First-principles data

formula  functional  remark  highest phonon wavenumber at q = 0 (without LO–TO splitting) [cm⁻¹]  lab value
2H-GaAgO2  DFT (r2SCAN)  without LO-TO splitting  699  GaAgO2 (3-layer polytype, R-3m): highest zone-centre phonon 674 cm⁻¹ (powder, Raman)